formula; symmetry; system; functional; remark; result; lab value
Re2SSe3; -; sheet; DFT-PBE; -; density of states within about 0.2 eV of the Fermi level 0.264 states/eV per atom; -
Zn2SSe; #156; -; DFT-PBE; -; "lattice constant a 3.949 Å; lattice constant c 12.94 Å; density 4.597 g/cm³; mean distance to the nearest neighbour 2.398 Å; shortest distance from Zn to another atom 2.354 Å"; -
KScSn2O6; #38; at a pressure of 4 GPa; PBE0; -; calculated smallest direct gap 5.032 eV; -
Co3Ni3Cd2N2; #47; under uniaxial strain of +4.5% in the [100] direction, other dimensions fixed; DFT-r2SCAN; -; "density of states within about 0.2 eV of the Fermi level 0.468 states/eV per atom; spin polarisation near the Fermi level -57.74 %; largest spin moment on one atom 1.447 μB"; -
NaCl-type LaSe; -; -; DFT-PBE; -; volume 28.4 Å³ per atom; volume 27.82 Å³/atom (diffraction)
beta-BiPd; -; under uniaxial strain of +1.5% in the [100] direction; RPBE; -; density of states within about 0.4 eV of the Fermi level 0.470 states/eV per atom; -
Sn2Si3CGe4; #160; -; DFT-r2SCAN; doubtful: it includes the strain energy of another functional's geometry; formation energy 0.41 eV per atom; -
BN; #187; P-6m2 starting geometry; rev-vdW-DF2; -; calculated smallest direct gap 4.409 eV; BN (hexagonal layered, P63/mmc): smallest direct gap 6.36 eV (film, 300 K, photocurrent excitation spectroscopy)